Computed values

Formula; Symmetry; expt.; Theory; Result
monoclinic Rb2CO3; P21/c; -; HSE06 hybrid DFT; "calculated smallest direct gap 5.31 eV; calculated band gap with SOC 5.31 eV"
C14H28N2O4; P-1; -; HSE06 hybrid DFT; "calculated smallest direct gap 4.02 eV; calculated band gap with SOC 4.01 eV"
KNiScCl6; P312; -; HSE06 hybrid DFT; calculated smallest direct gap 4.91 eV
Ge2B2O5; P1; -; r2SCAN meta-GGA; calculated smallest direct gap 3.69 eV
tetragonal Tl2TeI2Cl4; I4/m; -; r2SCAN+rVV10; "calculated smallest direct gap 2.37 eV; calculated band gap with SOC 1.88 eV"
BaSO4; P21/c; -; HSE06 hybrid DFT; "calculated smallest direct gap 7.89 eV; calculated band gap with SOC 7.86 eV"
rhombohedral Cu3Mn3O8; R-3m; -; HSE06 hybrid DFT; calculated smallest direct gap 0.40 eV
wolframite-type NiWO4; -; "band gap = 3.0 eV (monoclinic wolframite, powder, 300 K, optical absorption); NiWO4 (P2/c): smallest direct gap = 3.0 eV (nanostructure, UV-Vis-NIR absorbance)"; HSE06 hybrid DFT; "calculated smallest direct gap 4.11 eV; calculated band gap with SOC 3.96 eV"
trigonal ScInVCl6; P-31c; -; HSE06 hybrid DFT; calculated smallest direct gap 3.15 eV
cubic Cs2GaNpCl6; Fm-3m; -; r2SCAN+rVV10; "calculated smallest direct gap 1.88 eV; calculated band gap with SOC 1.70 eV"
Lu2CuB4O10; P21/c; -; HSE06 hybrid DFT; calculated smallest direct gap 3.97 eV
ZrTeS4; P2/m; -; HSE06 hybrid DFT; "calculated smallest direct gap 1.58 eV; calculated band gap with SOC 1.40 eV; calculated minimum direct band gap with spin-orbit coupling 1.49 eV"
beta-LiZnPO4·H2O; -; -; HSE06 hybrid DFT; "calculated smallest direct gap 6.49 eV; calculated band gap with SOC 6.42 eV"
WO3; Cmcm; WO3 (P21/c): smallest direct gap = 3.5 eV (direct optical gap, photoelectrochemical), band gap = 2.6 eV (bulk); HSE06 hybrid DFT; "calculated smallest direct gap 2.87 eV; calculated band gap with SOC 2.65 eV; calculated minimum direct band gap with spin-orbit coupling 2.85 eV"
CsBiHg2S4; I222; -; HSE06 hybrid DFT; "calculated smallest direct gap 2.14 eV; calculated band gap with SOC 1.72 eV; calculated minimum direct band gap with spin-orbit coupling 1.77 eV"
tetragonal C12H8CdN2O4S; P-421m; -; HSE06 hybrid DFT; "calculated smallest direct gap 3.28 eV; calculated band gap with SOC 3.28 eV"
triclinic NaSn(C2O4)F·H2O; P-1; -; HSE06 hybrid DFT; "calculated smallest direct gap 3.95 eV; calculated band gap with SOC 3.91 eV; calculated minimum direct band gap with spin-orbit coupling 3.95 eV"
monoclinic Ca2N2At; C2/c; -; HSE06 hybrid DFT; "calculated smallest direct gap 1.12 eV; calculated band gap with SOC 0.91 eV"
orthorhombic Pd2S3; Pmmn; -; HSE06 hybrid DFT; "calculated smallest direct gap 1.22 eV; calculated band gap with SOC 1.06 eV"
Ca5V3O12Cl; P63/m; -; HSE06 hybrid DFT; "calculated smallest direct gap 5.42 eV; calculated band gap with SOC 5.39 eV"
La2NiSiI2; P3m1; -; r2SCAN+rVV10; "calculated smallest direct gap 0.55 eV; calculated band gap with SOC 0.27 eV"
trigonal ordered W0.25Mo0.75Te1.5Se0.5; P3m1; -; HSE06 hybrid DFT; "calculated smallest direct gap 0.41 eV; calculated band gap with SOC 0.08 eV; calculated minimum direct band gap with spin-orbit coupling 0.08 eV"
Na3AuO; Pm-3m; -; HSE06 hybrid DFT; "calculated smallest direct gap 1.81 eV; calculated band gap with SOC 1.76 eV; calculated minimum direct band gap with spin-orbit coupling 1.76 eV"
monoclinic Rb2Y2BiO6; C2/m; -; HSE06 hybrid DFT; "calculated smallest direct gap 2.56 eV; calculated band gap with SOC 0.94 eV"